K6AsBi (P-6m2), +1% biaxial strain in the (10-10) plane, other dimensions held by PBEsol → strain energy 0.677 meV atom⁻¹, avg. in-plane stress (+ = tension) 0.279 GPa
Y6O6TeS2 (P-31m), on the lattice of Sm6O6TeS2 by PBEsol → mean distance to the closest neighbouring atom 2.408 Å, average nearest-neighbor distance at the 4-coordinate Y site 2.301 Å
Fe3Co6Ni2Pd4 (Cm), Cm order with 33% unlike pairs by HSE06 → largest on-site spin moment 3.295 μB
Cd2Si2Sb3P (C2) by PBEsol → ΔHf 0.0 eV/atom
Sn4Ni6Pd (P3m1) by r²SCAN → density of states within about 0.4 eV of the Fermi energy 0.564 states/eV per atom
TiBaP2 (R-3m) by PET-OMat-S (machine-learned potential) → ΔHf -0.9 eV/atom
CSe2 (P63/mmc) by MACE-MPA-0 (machine-learned potential) (remark: doubtful: it includes the strain energy of another functional's geometry) → E − E(R-3c) 912.5 meV atom⁻¹
orthorhombic PbCsBr3, +2% uniaxial strain along [001], other dimensions held by DD-r2SCANH → calculated lowest direct band-gap energy E_dir 4.839 eV
CdCu2GeS2Te2 (Fmm2), +0.75% uniaxial strain along [001] by HSE06 → calculated lowest direct band-gap energy E_dir 0.844 eV
WNi (Pm-3m), on the lattice of NiMn by PBEsol → density of states within about 0.2 eV of the Fermi energy 1.219 states/eV per atom, ⟨vF⟩ 3.732 10⁵ m/s, largest on-site spin moment 0.000 μB
InTlB2O6 (R-3), -2% biaxial strain in the (11-20) plane by LDA → calculated band gap Eg 1.7 eV
Co3PdNi4 (Cm) by HSE06 → density of states within about 0.2 eV of the Fermi energy 0.235 states/eV per atom, spin polarisation in the vicinity of the Fermi level -17.92 %, largest on-site spin moment 2.201 μB
ZnSrO2 (R-3m), +1% biaxial strain in the (10-10) plane by PBEsol → volume per atom 19 Å^3/atom [observed: unstrained ZnSrO2 (Pnma): volume = 13.90 Å³/atom (diffraction)]
AuNaH2S2 (Pm) by r²SCAN → ΔHf -0.4 eV/atom
WS2 (P-6m2) by GFN1-xTB (tight binding) (remark: doubtful: it relaxed to a cell whose proportions differ from the given one's by over 8%) → volume per atom 18 Å^3/atom [observed: WS2 (R3m): volume = 17.74 Å³/atom (diffraction)]
Ni4FeAl5 (P4/mmm) by PBEsol+DMFT → maximum dynamically screened moment of a d shell in the paramagnetic state 0.273 μB, largest instantaneous d-electron local moment 1.611 μB, quasiparticle mass renormalization 1.274
Zn3Hf5 (P4/mmm) by OFR2 (remark: doubtful: it includes the strain energy of another functional's geometry) → ΔHf -0.2 eV/atom
AgGeSeF (P4/nmm) by optB88-vdW → calculated lowest direct band-gap energy E_dir 1.350 eV
GaZr4Si (I422), at 3 GPa by r²SCAN → density of states within about 0.2 eV of the Fermi energy 0.683 states/eV per atom
IrMg3O6 (R-3) by OFR2 → density of states within about 0.4 eV of the Fermi energy 0.621 states/eV per atom
MgCrRh2 (P4/mmm) by PET-OMat-S (machine-learned potential) → volume per atom 14 Å^3/atom
Lu2La2Ge2O (I4/mmm) by SevenNet-0 (machine-learned potential) → volume per atom 24 Å^3/atom
Sn2LaKO6 (P4/mmm), +2.4% uniaxial strain along [100], other dimensions held by vdW-DF-cx → CBM effective mass 0.15 m_e
Zn2KCsSb2 (P-3m1) by PET-OMat-S (machine-learned potential) → ΔHf -0.4 eV/atom